crystal & symmetry & system & method & remark & result & experiment \\
\hline
SrH2SnO2BrCl & Cm & - & GW (G0W0@PBEsol) & - & computed minimum direct energy gap 4.336 eV & - \\
tetragonal In3Ga2Al2Sb7 (indium gallium aluminum antimonide) & I-4m2, No. 119 & - & PET-OMAD-S (machine-learned potential) & - & ΔHf -0.1 eV per atom & - \\
Cs4Au2BiSb & Amm2 & - & AK13 & - & average ε∞ 5.671; polarization-averaged long-wavelength refractive index 2.381 & - \\
PdAgO2 & Pmmm & +2% biaxial strain in the (001) plane & HSE06 & - & computed band-gap energy 0.0 eV & - \\
rhombohedral CaPd2Sn intermetallic & R-3m, No. 166 & +1.5% uniaxial strain parallel to [1-100] & HSE06 & - & computed band-gap energy 0.0 eV & - \\
chalcopyrite ZnSnN2 & I-42d & - & mBJ & - & computed band-gap energy 1.1 eV & - \\
tetragonal PbNi2Sn2O7 (lead nickel tin oxide) & I4/mmm, No. 139 & - & SevenNet-0 (machine-learned potential) & not the ground state & C44 49.10 GPa; polycrystalline Poisson's ratio ν (Hill average) 0.328; longitudinal sound velocity vl (polycrystalline) 5.606 km/s; transverse elastic wave velocity in the polycrystal 2.835 km/s; Debye temperature ΘD from the average sound velocity 408.4 K & - \\
tetragonal ordered Sc0.75In0.25N & I4/mmm, No. 139 & P = 3 GPa & GGA-PBEsol & - & atomic volume 11 Å3/atom & - \\
tetragonal V4CrNi intermetallic & P4/mmm, No. 123 & - & HSE06 & - & computed band-gap energy 0.0 eV & - \\
TiNi6Si4 & P-6m2 & - & GGA-PBEsol & - & electronic DOS in a window of about ±0.4 eV centered on the Fermi energy 0.533 states/eV per atom; Hill shear modulus 80.28 GPa; Young's modulus (Voigt–Reuss–Hill average) 213.0 GPa; C11 298.0 GPa; C12 165.6 GPa; C13 152.4 GPa & - \\
2H-YCuO2 & P63/mmc & +1.6% biaxial strain in the (10-10) plane & r²SCAN & - & unit-cell edge length c 11.55 Å; density 4.901 g/cm³; average nearest-neighbour interatomic distance 1.947 Å; shortest Y–X distance (X in the first shell) 2.281 Å; longest Y–X distance (X = first-shell neighbor) 2.304 Å; strain component in the direction normal to (10-10) -1.346 % & unstrained YCuO2 (P63/mmc): a = 3.522, c = 11.42 Å (powder) \\
triclinic Hg2Zn3CdSe6 (mercury zinc cadmium selenide) & P1, No. 1 & - & Stillinger-Weber (force field) & - & Hill shear modulus 25.18 GPa; Young's modulus (Voigt–Reuss–Hill average) 66.18 GPa; maximum zone-centre vibrational frequency of the computational cell 316.4 1/cm; enthalpy of mixing ΔH_mix from the Cc end members HgZn2Se3 and HgCd2Se3 4.348 meV per atom; polycrystalline Poisson's ratio ν (Hill average) 0.314; longitudinal sound velocity vl (polycrystalline) 3.785 km/s & - \\
monoclinic Fr2Na3I2Cl3 & Cm, No. 8 & - & r²SCAN & doubtful & mh* (harmonic average over directions) 1.683 m_0 & - \\
NaSrRhF6 & P312 & - & PET-MAD-S 1.6 (machine-learned potential) & - & Hill shear modulus 19.96 GPa; Young's modulus (Voigt–Reuss–Hill average) 53.64 GPa; C11 79.95 GPa; C12 48.36 GPa; C13 49.08 GPa; C33 65.80 GPa & - \\
rhombohedral InGaSSe2 & R3m, No. 160 & - & rVV10 & - & frequency of the lowest Γ-point optical mode (negative values denote imaginary frequencies) 33.07 1/cm & - \\
wolframite-type scandium orthotantalate & - & -1% uniaxial strain parallel to [100] & r2SCAN+D3(BJ) & - & static dielectric constant 22 & - \\